Compound  Space group  Case  experimental value  Functional  Remark  Top optical phonon [cm-1]
CdIn2S4  P-42m  -  CdIn2S4 (spinel, Fd-3m): highest zone-centre phonon = 374 cm⁻¹ (76 K, A1g, Raman)  N12  without LO-TO splitting  323
trigonal Ga<sub>3</sub>Cu<sub>2</sub>  P-3m1  fixed Cu<sub>2</sub>Al<sub>3</sub> cell  -  PET-OMAD-S (machine-learned potential)  without LO-TO splitting  232
cubic SnCoTa  F-43m  fixed VCoSn cell  -  r2SCAN  without LO-TO splitting  300
cubic HgKNaTe  F-43m  -  -  PBEsol  without LO-TO splitting  138
trigonal Hg<sub>2</sub>Pt<sub>3</sub>  P-3m1  -  -  HSE06  without LO-TO splitting  163
monoclinic Bi<sub>2</sub>CdTe<sub>2</sub>Se<sub>2</sub>  C2  -  -  HSE06  without LO-TO splitting  167
tetragonal Bi<sub>2</sub>Mg<sub>2</sub>Sr  I4/mmm  -  -  SevenNet-l3i5+D3(BJ) (machine-learned potential)  without LO-TO splitting  220
cubic ZnPd<sub>3</sub>  Pm-3m  (001)-plane biaxial strain: +1.5%  -  HSE06  without LO-TO splitting  222
eta-AuSn4  Ccce  -1.5% uniaxial strain along [100]  -  MACE-MPA-0 (machine-learned potential)  without LO-TO splitting  121
trigonal PdLiKCl<sub>6</sub>  P312  -  -  PET-OMat-S (machine-learned potential)  without LO-TO splitting  331
tetragonal Ga<sub>3</sub>CdBa  I-4m2  -  -  PET-MAD-S 1.6 (machine-learned potential)  without LO-TO splitting  184
cubic AgNaTe  F-43m  -  -  AM05  without LO-TO splitting  190
cubic V<sub>4</sub>WNb  F-43m  fixed MnWV<sub>4</sub> cell  -  HSE06  without LO-TO splitting  434
Nb4CN3  Pmm2  -  -  PBEsol  without LO-TO splitting  637
orthorhombic CuRuIrTi  Pmmm  -  -  PBEsol  without LO-TO splitting  250
Ca2Au2AsBi  P3m1  -  -  PET-MAD-S 1.6 (machine-learned potential)  without LO-TO splitting  209
orthorhombic IrAgNiCo  Pmm2  [010] axis strained uniaxially by -1%  -  r2SCAN  without LO-TO splitting  252
trigonal AsP  P-3m1  external pressure of 2 GPa  -  r2SCAN+D3(BJ)  without LO-TO splitting  427
orthorhombic Ga<sub>2</sub>O<sub>3</sub>  Pbcn  (100) plane strained biaxially by +2%, remaining dimensions unchanged  Ga2O3 (C2/m): highest zone-centre phonon = 767 cm⁻¹ (at room temperature, by Raman scattering, on a single crystal)  r2SCAN  without LO-TO splitting  693
orthorhombic ordered Cd<sub>0.25</sub>Zn<sub>0.75</sub>S  Amm2  fixed MgZn<sub>3</sub>S<sub>4</sub> cell  -  r2SCAN  without LO-TO splitting  347
ZrTiPt  P4/nmm  -  -  r2SCAN  without LO-TO splitting  302
tetragonal LaNaGeO<sub>4</sub>  P4/nmm  fixed NaLaHfO<sub>4</sub> cell  -  PET-OMat-S (machine-learned potential)  without LO-TO splitting  737
triclinic ordered Mg<sub>0.5</sub>Zn<sub>0.5</sub>Se<sub>0.5</sub>S<sub>0.5</sub>  P1  -  -  PBEsol  without LO-TO splitting  350
orthorhombic ordered AlAs<sub>0.6</sub>Sb<sub>0.4</sub>  Imm2  (001)-plane biaxial strain: +1%  -  PBEsol  without LO-TO splitting  347
hexagonal CoTi<sub>3</sub>Zr<sub>3</sub>Se<sub>2</sub>  P-62m  -  -  PBEsol  without LO-TO splitting  289
monoclinic ZnCd<sub>2</sub>MgSO<sub>3</sub>  Pm  +1.6% strain along [010], no Poisson relaxation  -  HSE12s  without LO-TO splitting  533
tetragonal Sn<sub>2</sub>Co<sub>2</sub>Ba  I4/mmm  fixed BaIr<sub>2</sub>Sn<sub>2</sub> cell  -  PBEsol  without LO-TO splitting  236
rhombohedral Al<sub>5</sub>P<sub>2</sub>As<sub>2</sub>N  R3m  -  -  PET-OMat-S (machine-learned potential)  without LO-TO splitting  678
monoclinic ordered ZnS<sub>0.4</sub>Se<sub>0.2</sub>Te<sub>0.4</sub>  Cm  (001) plane strained biaxially by +2%, remaining dimensions unchanged  -  PBEsol  without LO-TO splitting  293
B2 NiMn  Pm-3m  -  -  r2SCAN  without LO-TO splitting  263
hexagonal CdBaOSe  P6<sub>3</sub>mc  -  -  PBEsol  without LO-TO splitting  500
trigonal Ga<sub>3</sub>BN<sub>2</sub>P<sub>2</sub>  P3m1  fixed Al<sub>3</sub>BN<sub>2</sub>P<sub>2</sub> cell  -  MACE-MPA-0 (machine-learned potential)  without LO-TO splitting  548